According to DFT-LDA, CuInSn [Ima2] (remark: doubtful: it includes the strain energy of another functional's geometry) has a ΔHf of 0.00 eV/atom.

Measurements on Sr2PbO4 (Pbam) find a formation enthalpy of -2.317 eV/atom (powder, 298.15 K, isoperibol solution calorimetry in 6M HCl). At the MACE-MPA-0 (machine-learned potential) level, orthorhombic strontium orthoplumbate [Pbam] shows a ΔHf of -2.22 eV/atom.

According to r2SCAN+rVV10, K2GeSeTe [P21/m] has a ΔHf of -0.87 eV/atom.

According to GGA-PBEsol, tetragonal Ca-Mg-La-Ag compound CaMgLaAg [P4mm] has a ΔHf of -0.17 eV/atom.

At the MS1 level, monoclinic Au3NbSe2STe [Cm] shows a ΔHf of -0.36 eV/atom.

According to RPA@r2SCAN, orthorhombic ZnGa2SiAs2P2 [Fmm2] has a ΔHf of -0.40 eV/atom.

According to r²SCAN, tetragonal Cu2HgSiS4 [I-42m] has a ΔHf of -0.51 eV/atom.

According to GGA-PBEsol, orthorhombic In5P3SO2 [Pmm2] has a ΔHf of -0.51 eV/atom.

According to GGA-PBEsol, orthorhombic Sr2IrO3 (strontium iridium oxide) [Immm] has a ΔHf of -2.06 eV/atom.

At the r²SCAN level, Ti5Ir3 [P4/mmm] shows a ΔHf of -0.82 eV/atom.

According to PET-OMat-S (machine-learned potential), tetragonal Sr-Co-Al compound SrCoAl6 [P4/mmm] has a ΔHf of -0.25 eV/atom.

According to r²SCAN, hexagonal lanthanum fluoride sulfide [P-6m2] has a ΔHf of -3.42 eV/atom.

According to DFT-LDA, rhombohedral Pb3ZnSTe3 [R3m] has a ΔHf of -0.35 eV/atom.

According to GGA-PBEsol, orthorhombic BeZn2O3 (beryllium zinc oxide) [Imm2] has a ΔHf of -1.86 eV/atom.

At the DFT-LDA level, HfRhPtZn [I-4m2] shows a ΔHf of -0.90 eV/atom.

According to r²SCAN, InAl3P2SbAs [Cm] has a ΔHf of -0.48 eV/atom.

In experiments on CaSiO3 (amorphous), the formation enthalpy is -377.9 kcal/mol (291 K, glass). At the r²SCAN level, orthorhombic calcium metasilicate [P2_12_12_1] shows a ΔHf of -3.20 eV/atom.

At the GGA-PBEsol level, monoclinic NaRbBi2Te4 (sodium rubidium bismuth telluride) [C2] shows a ΔHf of -0.45 eV/atom.

According to HSE, MgScTi [I4mm] has a ΔHf of 0.04 eV/atom.

According to r²SCAN, Ga5Al3As8 [P3m1] has a ΔHf of -0.51 eV/atom.

According to DFT-LDA, rhombohedral In5Al2P7 (indium aluminum phosphide) [R3m] (remark: doubtful: it includes the strain energy of another functional's geometry) has a ΔHf of -0.29 eV/atom.

At the r2SCAN+SOC level, tetragonal Zr-Ti-Ag compound ZrTiAg [P4/nmm] shows a ΔHf of -0.07 eV/atom.

At the rVV10 level, WNbS2TeSe [Pm] shows a ΔHf of -0.68 eV/atom.

According to r2SCAN+D3(BJ), HfTi2S4Se2 [P-3m1] has a ΔHf of -1.59 eV/atom.